Simulation summary

| Formula | Space group | Case | Method | Remark | Result | measured |
|---|---|---|---|---|---|---|
| Fe3PtNi2 | Pmma | - | rev-vdW-DF2 | - | net magnetic moment μ 1.59 Bohr magnetons per atom | - |
| TaCs2OBr5 | I4mm, No. 107 | P = 4.5 GPa | HSE | - | mean atomic volume 28.5 Å^3/atom | - |
| yttrium(III) fluoride | P63/mmc, No. 194 | - | PET-MAD-S 1.6 (machine-learned potential) | - | mean atomic volume 11.6 Å^3/atom | YF3 (Pnma): volume 11.95 Å³/atom (diffraction) |
| Rb2ZnSnTe4 (rubidium zinc tin telluride) | I-42m, No. 121 | ε_[001] = -0.5%, uniaxial | sX-LDA | - | calculated smallest direct gap 1.534 eV; direction-averaged hole mass mh (harmonic mean) 0.688 m0 | - |
| LiCrSe2 (lithium chromium selenide) | P-3m1, No. 164 | - | TPSS | - | highest spin moment of any atom 3.000 μB | - |
| VRbCs2OF5 | I4mm, No. 107 | - | HSE | doubtful: it includes the strain energy of another functional's geometry | ΔEf -2.99 eV atom⁻¹ | - |
| ZnPb4S4Se | R3m, No. 160 | - | r2SCAN+rVV10 | doubtful: it includes the strain energy of another functional's geometry | ΔEf -0.53 eV atom⁻¹ | - |
| YCsO2 (yttrium cesium oxide) | P63/mmc, No. 194 | - | GGA-PBEsol | - | photon energy at which the absorption coefficient reaches 10 μm⁻¹ 3.414 eV; spectral reflectance at 589 nm 13.04 %; real part of the complex refractive index at 589 nm 2.129; optical extinction coefficient at a wavelength of 589 nm 0.053; real part of the complex refractive index at 193 nm 2.039; optical extinction coefficient at a wavelength of 193 nm 0.843 | - |